Calculated properties

According to r²SCAN, Pd₂ZrIn in Fm3̄m has a formation energy of -0.75 eV per atom.
At the rev-vdW-DF2 level, (NO)(SO₂)(BF₄) in P1 shows a formation energy of -1.69 eV per atom.
At the r²SCAN level, Mg₇CrS₈ in I4/mmm shows a formation energy of -1.56 eV per atom.
At the r2SCANh level, NaSrCaGeN₃ in C2/m shows a formation energy of -0.70 eV per atom.
At the r²SCAN level, GaTaO4 in Cmmm shows a formation energy of -2.66 eV per atom.
At the r²SCAN level, V₅Si₂N₈ in P6̄m2 shows a formation energy of -1.23 eV per atom.
At the r²SCAN level, Cs₂SmReN₄ in P2₁/m shows a formation energy of -0.86 eV per atom.
At the r²SCAN level, 2H-MoTe2 in P63/mmc shows a formation energy of -0.30 eV per atom. Measurements on MoTe2 (P21/m) find a formation enthalpy of -84 kJ/mol (powder, 298.15 K, quoted from O'Hare and Hope).
According to r²SCAN, Ca₂V₂O₇ in Ima2 has a formation energy of -2.89 eV per atom. Experimentally, Ca2V2O7 (P-1) has a formation enthalpy of -3083 kJ/mol, or -2.905 eV/atom (298 K, Kubaschewski's thermochemical tables).
According to r²SCAN, Mg₂Si₅O₁₂ in I222 has a formation energy of -3.00 eV per atom.
At the r²SCAN level, InGaAl5Sb6As in P1 shows a formation energy of -0.30 eV per atom.
At the HSEsol level, Cr2Ti2O7 in P-1 shows a formation energy of -2.89 eV per atom.
According to r2SCAN+rVV10, SrPo₄Te₃ in P3₁21 has a formation energy of -0.49 eV per atom.
According to r²SCAN, Cu₂Ge in P6̄2m has a formation energy of 0.20 eV per atom.
According to r2SCAN+U+rVV10, Ba2SrNi3O9 in R-3c has a formation energy of -1.81 eV per atom.
According to r²SCAN, V₃B₈ in C2/m has a formation energy of -0.59 eV per atom.